Simulation summary

formula & symmetry & system & method & result & experiment \\
\hline
Y6Al2O & Fm-3m & - & DFT-r2SCAN & mass density 4.58 g cm⁻³; E_coh per atom 4.72 eV/atom; total DOS at the Fermi energy 0.77 per eV per atom & - \\
CsTe2O6 & R-3m, #166 & - & DFT-r2SCAN & formation enthalpy -1.32 eV/atom & - \\
ordered TcGa0.5Al0.5Ge & P4mm, #99 & - & DFT-r2SCAN & cell volume per atom 14.2 Å³ per atom & - \\
corrosive sublimate (HgCl2) & P42/mnm, #136 & - & DFT-r2SCAN & cell volume per atom 28.8 Å³ per atom & HgCl2 (Pnma): volume = 27.37 Å³/atom (diffraction) \\
ZnGa2SiN4 & Pmn21 & temperature: 300 & DFT-r2SCAN & highest principal lattice thermal conductivity (LTC) at room temperature from an r2SCAN phonon BTE calculation 74.42 W/(m K); average lattice thermal conductivity κ_L at room temperature without isotope scattering (Boltzmann transport equation, r2SCAN) 75.65 W/(m K); four-phonon contribution to the total scattering rate of heat-carrying phonons at room temperature (BTE, r2SCAN) 3.0 %; phonon mean-free-path at a normalised accumulated thermal conductivity of 0.5 at room temperature (Peierls–Boltzmann equation, r²SCAN) 650.7 nm; r2SCAN phonon thermal conductivity in the a direction at room temperature from Boltzmann transport theory 72.02 W/(m K); κ_ph(300 K) parallel to b from the Peierls–Boltzmann equation at the r²SCAN level 67.02 W/(m K) & - \\
Ca4Ta2O9 & P-3c1, #165 & - & DFT-r2SCAN & mass density 5.48 g cm⁻³; E_hull (compound itself excluded from the hull) 16 meV atom⁻¹; E_coh per atom 6.65 eV/atom & - \\
ThSi2 & I41/amd & (103) surface & DFT-r2SCAN & specific surface energy 0.90 J/m^2 & - \\
RuVO4 & P-421m, #113 & - & DFT-r2SCAN & bulk modulus B 245 GPa & - \\
rhombohedral lead niobate & R3m, #160 & - & DFT-HSE06 & calculated energy band gap 4.02 eV & - \\
ThOs2 & P63/mmc, #194 & - & DFT-r2SCAN & bulk modulus B 220 GPa & - \\
GeSbTe & P3m1 & (01-13) surface & DFT-r2SCAN & specific surface energy 0.28 J/m^2 & - \\
zinc gallium oxide spinel & - & element: Ga & GIPAW in r2SCAN-L, on the structure from r2SCAN & average ⁷¹Ga chemical shift 96 ppm; maximum NMR shielding span over all gallium-71 sites 66 ppm & - \\
Ba4HfAs4 & P-43n, #218 & - & r2SCAN+rVV10 & magnetic moment 0.00 μ_B/atom & - \\
PbHfO4 & Cmmm, #65 & temperature: 300 & Boltzmann equation in PET-MAD, on a structure that the potential relaxed and DFT didn't & relative coherence contribution to the lattice thermal conductivity at room temperature (BTE, machine-learned potential) 1.33 %; relative weight of the four-phonon channel in the scattering of phonons that carry heat, from MLIP-based Boltzmann transport at room temperature 5.1 %; Λ_50 at room temperature (phonon BTE, MLIP) 40.5 nm; MLIP lattice thermal conductivity in the a direction at room temperature from the phonon BTE 17.98 W/(m K); κ_L along b at room temperature (BTE, MLIP) 15.16 W/(m K); lattice thermal conductivity along [001] at room temperature obtained by solving the BTE with MLIP force constants 25.15 W/(m K) & - \\
NdCrOS2 & C2/m, #12 & - & DFT-r2SCAN & bulk modulus B 116 GPa & - \\
Pt2Ga2Al & P3m1, #156 & - & r2SCAN, from the Fermi surface & ⟨ω_p⟩ 5.56 eV & - \\